compound; space group; system; functional; remark; volume [Å³ per atom]; experiment
Al₂BiLuO₆; P4/mmm; at a pressure of 5 GPa; PBE; -; 10.2; -
Hf2Zr3CN4; I4mm; +1% uniaxial strain along [110]; PET-OMat-S (machine-learned potential); -; 12.2; -
TbYAl4; P6/mmm; -1.2% biaxial strain in the (11-20) plane; MACE-MPA-0 (machine-learned potential); -; 20.5; -
CrZrN₂; P4/mmm; (001) plane strained biaxially by +2.25%; r2SCAN; -; 11.3; -
CuAgBr₂; P4̄m2; -; PET-MAD-S 1.6+D3(BJ) (machine-learned potential); -; 24.2; -
AlRuCo; F4̄3m; -; LAK; doubtful; 16.4; -
ZnCd₂S₃; I4̄m2; +3% strain applied along the [100] axis; MACE-MPA-0 (machine-learned potential); -; 24.3; -
alpha-CsPbI3; Pm-3m; -; PBEsol; -; 49.0; CsPbI3 (Pnma): volume = 44.39 Å³/atom (293 K, diffraction)
TiZrO₄; Pmn2₁; -; PET-MAD-S 1.6 (machine-learned potential); -; 18.9; -
Mg2ZnO3; P-3m1; +2% biaxial strain in the (0001) plane; PET-OMAD-S (machine-learned potential); -; 11.4; -
In₂Sc₅N₇; C2/m; -; PET-OMat-S (machine-learned potential); -; 12.0; -
HfBaS₃; P3m1; -; PET-MAD-S 1.6 (machine-learned potential); -; 25.2; -